* V$_{2}$CAs$_{2}$ (space group R$\bar{3}$m), nanosheet, 1 layer: HSE12s density of states within about 0.2 eV of the Fermi energy 0.349 states/eV per atom
* AgLaSb (space group P6$_{3}$/mmc): r2SCAN lattice constant a 4.717 Å, c-axis lattice parameter 17.04 Å
* Ru$_{5}$Cr (space group Cm): r2SCAN density of states within about 0.2 eV of the Fermi energy 0.892 states/eV per atom, shear modulus (VRH average) 190.5 GPa, modulus of elasticity (Hill average) 478.7 GPa, ν$_{VRH}$ 0.256, longitudinal sound velocity v$_{l}$ (polycrystalline) 7.050 km s⁻¹, S-wave velocity of the polycrystalline material 4.036 km s⁻¹
* orthorhombic CuSrO$_{2}$, Re$_{Cu}$, 1 in 8: BEEF-vdW density of states within about 0.4 eV of the Fermi energy 0.237 states/eV per atom, spin polarisation of the electronic states near the Fermi level 16.69 %, net spin magnetic moment per cell 0.755 Bohr magnetons, highest spin magnetic moment among all atomic sites 0.773 Bohr magnetons
* LiReO3 (space group R3c): r2SCAN density of states within about 0.4 eV of the Fermi energy 0.444 states/eV per atom
* GaIn$_{7}$AsSb$_{7}$ (space group Cm), V$_{Sb}^{×}$ (site 6 of 7), 48-atom cell: HSE06 calculated ε(lowest unoccupied) − ε(highest occupied) 0.000 eV
* RuRhAl12 (space group Amm2): r2SCAN density of states within about 0.4 eV of the Fermi energy 0.290 states/eV per atom
* GeSi$_{2}$ (space group P6$_{3}$/mmc), V$_{Si}^{×}$ (next to 4 Si), 36-atom cell, Si-rich: r2SCAN defect formation enthalpy ΔH$_{f}$ 3.76 eV
* NiPdRu$_{2}$Si$_{4}$ (space group Pm): HSE06 calculated band gap 0.00 eV
* Al$_{3}$Ag$_{3}$Ti$_{2}$ (space group Pmmm): r2SCAN lattice constant a 4.105 Å, unit cell dimension b 4.188 Å, c-axis lattice parameter 7.610 Å, mass per unit volume 6.350 g/cm³, average nearest-neighbour interatomic distance 2.779 Å, mean interatomic distance between silver and its 12 nearest neighbouring atoms 2.862 Å
* Sc3IrGa2Al3, (10-10) film, about 12 Å thick (on the ordered crystal's own axes), with In for the outermost Ga: r2SCAN calculated band gap 0.00 eV
* CrB-type ZrAl (space group Cmcm), Ta substituting for Zr, 1 in 12: PBEsol ΔE$_{sub}$ 0.64 eV
* Ni$_{4}$CrZr (space group F$\bar{4}$3m): HISS (remark: not the ground state) density of states within about 0.4 eV of the Fermi energy 0.376 states/eV per atom, spin polarisation of the electronic states near the Fermi level -7.01 %, highest spin magnetic moment among all atomic sites 3.985 Bohr magnetons
* Ni$_{3}$W (space group I4/mmm), (100) face, 7.1 Å film: HISS+SOC calculated band gap 0.00 eV
* Al$_{3}$PdCa$_{3}$Ge$_{2}$ (space group P31m), As$_{Ge}$, 1 in 6: r2SCAN lattice constant a 6.967 Å, c-axis lattice parameter 4.360 Å, mean distance between the dopant and its 9 nearest neighbours 2.940 Å, volumetric strain based on volume per atom -0.121 %
* SnV (space group I4/mmm), (001) face, 14.8 Å film: PET-MAD-S 1.6 (machine-learned potential) surface energy 0.60 J/m^2
* Ga$_{3}$K (space group F222), Pb$_{Ga}$ (4-fold site), 1 in 18: r²SCAN+rVV10 (remark: doubtful: it includes the strain energy of another functional's geometry) ΔE$_{sub}$ 1.19 eV
* Ni$_{2}$Y$_{2}$Se (space group R$\bar{3}$m), (10$\bar{1}$1) face, 13.4 Å film: PBEsol total magnetic moment per atom 0.00 μ_B/atom
* TiW (space group R3), neutral H interstitial, 32-atom cell, W-rich: r2SCAN defect formation enthalpy ΔH$_{f}$ -0.68 eV
* AgPd$_{2}$RhMg$_{4}$ (space group R$\bar{3}$m), V$_{Pd}^{×}$, 32-atom cell: r2SCAN average displacement of first-nearest-neighbor atoms away from the defect site 0.000 Å, maximum host-atom displacement Δr$_{max}$ 0.094 Å
* Rh3Ni (space group I4/mmm), (100) surface, 7.4 Å film: PBEsol density of states within about 0.2 eV of the Fermi energy 1.988 states/eV per atom, highest spin magnetic moment among all atomic sites 0.001 Bohr magnetons
* NiPd$_{2}$CoFe$_{4}$ (space group P4/mmm), Fe$_{Ni}^{×}$, 32-atom cell: r2SCAN density of states within about 0.4 eV of the Fermi energy 0.743 states/eV per atom, spin polarisation of the electronic states near the Fermi level -66.69 %, net spin magnetic moment per cell 62.9 Bohr magnetons, highest spin magnetic moment among all atomic sites 3.133 Bohr magnetons
* MgGeAs2 (space group I-42d): B3LYP calculated maximum bandgap in the neighbourhood of the Fermi energy 1.486 eV, calculated ε(lowest unoccupied) − ε(highest occupied) 1.486 eV
* Y$_{2}$Ge$_{3}$ (space group Immm), V$_{Ge}^{×}$ (9-fold site), 25-atom cell, Y-rich: PBEsol defect formation enthalpy ΔH$_{f}$ 0.06 eV
* TiSiO$_{4}$, (010) surface slab, about 9 Å thick (on the ordered crystal's own axes): r2SCAN electron affinity (EA) 5.43 eV
* Sn$_{3}$Ni$_{2}$IrLa$_{3}$ (space group P$\bar{6}$2m), (10$\bar{1}$0) face, 6.4 Å film: BEEF-vdW workfunction 2.86 eV
* Co$_{3}$Ti, (0001) surface slab, about 8 Å thick, with Mn for the outermost Ti: BEEF-vdW calculated band gap 0.00 eV
* UAsS (space group I4/mmm): PBEsol+SOC (remark: doubtful) total magnetic moment per atom 0.49 μ_B/atom; vs observed: UAsS (P4/nmm): saturation moment per atom = 0.39 μB (4.2 K, spontaneous moment from easy-axis magnetisation)
* InSc$_{5}$N$_{6}$ (space group Pmmm), N$_{i}^{×}$, 48-atom cell, from the pure elements: PET-OMat-S (machine-learned potential) defect formation enthalpy ΔH$_{f}$ 3.42 eV
* SnAu$_{5}$As$_{2}$ (space group Immm): rev-vdW-DF2 density of states within about 0.4 eV of the Fermi energy 0.388 states/eV per atom
* Zr$_{4}$HfSSe$_{9}$ (space group Cm): r²SCAN+D3(BJ) E$_{f}$ -1.61 eV atom⁻¹
* BaLaNO (space group R3m), (11-20) surface, 9.4 Å film: PBEsol ionization energy 2.22 eV